Computed values

With DFT-r2SCAN, we obtain for Ba3MoO6 (space group P2_1/c) an atomic volume of 17 Å3/atom.
Calculations on (AsH3)(H2S)7(As4S4)4 (space group P1) with r2SCAN+rVV10 yield an atomic volume of 21 Å3/atom.
Calculations on Bi2W2O9 (space group Cmc21) with DFT-r2SCAN yield an atomic volume of 14 Å3/atom. When Bi2W2O9 (Pbcn) is measured, the volume is 13.41 Å³/atom (298 K, diffraction).
Calculations on FePd5Pt4Cu2 (space group P4/mmm) with DFT-r2SCAN yield an atomic volume of 14 Å3/atom.
Calculations on Ti47VBeGe47 (space group Pm) with DFT-r2SCAN yield an atomic volume of 16 Å3/atom.
Calculations on Zr5Ir3Au7 (space group Cm) with DFT-r2SCAN yield an atomic volume of 18 Å3/atom.
With DFT-r2SCAN, we obtain for ordered Sc0.25Ga0.75N (space group Pmn2_1) an atomic volume of 12 Å3/atom.
With DFT (LDA), we obtain for Ga3Sn4Sb3O20 (space group Cmm2) an atomic volume of 11 Å3/atom.